LDA gives CsRbW4S12 in F-43m a volume of 25.9 Å³ per atom.

GGA-PBE predicts that MoGeSi in I4mm has a volume of 14.5 Å³ per atom.

LDA predicts that In5GaNAs5 in Cm (-1.5% uniaxial strain along [001]) has a volume of 24.2 Å³ per atom.

GGA-PBEsol gives orthorhombic Li$_{2}$TaNbO$_{6}$ in Amm2, No. 38 a volume of 13.9 Å³ per atom.

GGA-PBEsol gives hexagonal GeS in P$\bar{6}$m2, No. 187 a volume of 18.9 Å³ per atom. Experimentally, GeS (Pnma) has a volume of 20.48 Å³/atom (diffraction).

PET-MAD-S 1.6 (machine-learned potential) predicts that monoclinic Hf$_{3}$CN$_{2}$ in C2/m, No. 12 (biaxially strained by -2% in the (001) plane) has a volume of 11.6 Å³ per atom.

GGA-PBE predicts that orthorhombic Mn$_{2}$Ir$_{5}$CuSi$_{2}$ in Pbam, No. 55 has a volume of 14.4 Å³ per atom.

PET-MAD-S 1.6 (machine-learned potential) predicts that rhombohedral Hf$_{2}$Mo$_{3}$C$_{5}$ in R$\bar{3}$m, No. 166 (biaxially strained by +2% in the (0001) plane) has a volume of 11.3 Å³ per atom.